Calculations on AgCuIn2Te4 (I-4) with AM05 yield a calculated band gap of 0.15 eV.
Calculations on Nb5Sb (Cmmm, no. 65) with PET-OMat-S (machine-learned potential) yield a bulk modulus B_0 of 163 GPa.
With rVV10, we obtain for Re3VS6Se2 (P3m1) a heat of formation of -0.44 eV per atom.
With GGA-PBEsol, we obtain for Al2Mg3SiO8 (Cm, no. 8) ((010) plane strained biaxially by -0.5%) a m_e* of 0.36 m0.
With r²SCAN, we obtain for RhRu5 (C2/m, no. 12) (under biaxial strain of +2.4% in the (001) plane, other dimensions fixed) a mean nearest-neighbor separation of 2.658 Å, a minimum first-shell distance around Rh of 2.683 Å and a maximum distance from Rh to its first-shell neighbors of 2.766 Å.
Calculations on C2H3InClN (P21/m, no. 11) (P = 0.5 GPa) with optB88-vdW yield a calculated band gap of 0.40 eV.
Calculations on zinc oxide (P3m1, no. 156) ((0001) plane strained biaxially by +3.6%) with M08-HX yield a calculated direct band gap of 5.744 eV and a median photon energy hν for optical transitions of 14.23 eV. As measured, unstrained ZnO (P63mc) has a band gap of 3.4 eV (298 K).
Calculations on GaScAl2N4 (I-4m2) with SCAN yield a m_e* of 0.32 m0.
With r²SCAN, we obtain for Cu2Ag2Co3 (I4mm, no. 107) an atomic volume of 13.0 Å³/atom.
Calculations on Zn2BaO3 (Immm, no. 71) with r²SCAN yield a m_e* of 0.32 m0.
With r²SCAN, we obtain for Ga3Co2 (P-3m1, no. 164) a heat of formation of -0.19 eV per atom.
With GGA-PBEsol, we obtain for iron(II) oxide (P63mc, no. 186) (same cell size and shape as CoO) (remark: doubtful) an electronic density of states near the Fermi level (within about 0.2 eV) of 1.251 states/eV per atom, a mean carrier speed at the Fermi energy of 1.782 10⁵ m/s and a maximum atom-resolved spin moment of 2.706 μB. When FeO (Fm-3m) is measured, the ordered moment is 4.03 μB (for Fe, for the composition Fe₀.₉₉O, at 8 K, by neutron diffraction, on a powder).